We ran r²SCAN on hexagonal close-packed Zn and found that its average volume per atom is 14.2 Å3/atom. Measurements on Zn (P63/mmc) find a volume of 15.21 Å³/atom (diffraction). When the Sn_Sb defect in AlSb in F-43m (on 1 of 16 sublattice sites) is calculated with GGA-PBEsol, the calculated maximum bandgap in the neighbourhood of the Fermi energy is 1.017 eV and the calculated highest occupied to lowest unoccupied eigenvalue gap is 0.000 eV. Experiment gives undoped AlSb (F-43m) a band gap of 1.58 eV (indirect). When Pb₂LaNbS₅O in Pmm2 is calculated with GGA-PBE, the calculated bandgap is 0.92 eV. When the neutral Oᵢ defect in rocksalt MgSe (Se-rich environment, 32 atoms per supercell) is calculated with r²SCAN (remark: doubtful: it includes the strain energy of another functional's geometry), the E_f is -0.94 eV. When PbSnSTe(100) in Pmmn (6.5 Å slab) is calculated with GGA-PBE, the surface formation energy is 0.42 J/m^2. When the (100) surface of tetragonal YOF in P4/nmm (5.7 Å film) is calculated with r²SCAN, the mean nearest-neighbor separation is 2.238 Å, the distance between the top and bottom atomic planes of the slab is 3.885 Å and the smallest interatomic separation is 2.147 Å. When neutral antisite vanadium on the tantalum sublattice in TaVC in P3m1 (pure-element reservoirs, 27-atom supercell) is calculated with r²SCAN, the E_f is 0.23 eV. We ran r²SCAN on N substituting for O in HfZrO4 in I41/a (12.5% N) and found that its net spin magnetisation per cell is 1 μ_B.